[r2SCAN meta-GGA] Th3CoNi2Ga3 in P-62m: volume = 18.9 Å³/atom
[r²SCAN0] Y2CaNaF9 in #147: volume = 12.4 Å³/atom
[r²SCAN+rVV10] BaSrP2Se6 in P21: volume = 27.7 Å³/atom
[DFT (PBE)] arsenic(III) oxide (As2O3) in #14: volume = 19.9 Å³/atom; vs experimental value: As2O3 (Fd-3m): volume 16.98 Å³/atom (diffraction)
[HSE06 hybrid DFT] LiZnHB2O5 in P1: volume = 9.6 Å³/atom
[r2SCAN meta-GGA] CoNa4O4 in #19: volume = 12.7 Å³/atom
[rev-vdW-DF2] Ca3PtI4 in P-3m1: volume = 35.3 Å³/atom
[r2SCAN meta-GGA] HfCuF6 in #139: volume = 16.1 Å³/atom
[r²SCAN+rVV10] CuGaTeI in P3m1: volume = 28.4 Å³/atom
[r2SCAN meta-GGA] Na2CoO3 in Ama2: volume = 14.5 Å³/atom
[r2SCAN meta-GGA] Ba2B3O4F5 in #4: volume = 11.7 Å³/atom
[r2SCAN meta-GGA] Cs2TlF5 in Immm: volume = 26.0 Å³/atom
[r²SCAN+rVV10] CrBa2P2 in #72: volume = 28.2 Å³/atom
[r2SCAN meta-GGA] Ru2GdB2 in #70: volume = 14.4 Å³/atom
[DFT (PBE)] AlMnPt2 in #139: volume = 14.8 Å³/atom
[r2SCAN meta-GGA] Nb5B2P in #140: volume = 14.1 Å³/atom
[r2SCAN meta-GGA] Al2ZnPtNi2 in #164: volume = 12.6 Å³/atom
[r²SCAN+U] HeCoF3 in Cmmm: volume = 11.1 Å³/atom
[r2SCAN meta-GGA] kesterite Cu2ZnSiS4 in I-4: volume = 17.9 Å³/atom; vs experimental value: Cu2ZnSiS4 (Pmn21): volume 18.26 Å³/atom (296 K, diffraction)
[r²SCAN+rVV10] Hg2PrTlTe4 in #164: volume = 35.6 Å³/atom
[r2SCAN meta-GGA] UCuNS in #129: volume = 15.5 Å³/atom
[r2SCAN meta-GGA] TcTlCl4 in #12: volume = 25.1 Å³/atom
[DFT-LDA] FeZrSc2 in #63: volume = 18.6 Å³/atom
[r²SCAN+U] Fe5O3H3F7 in #8: volume = 10.6 Å³/atom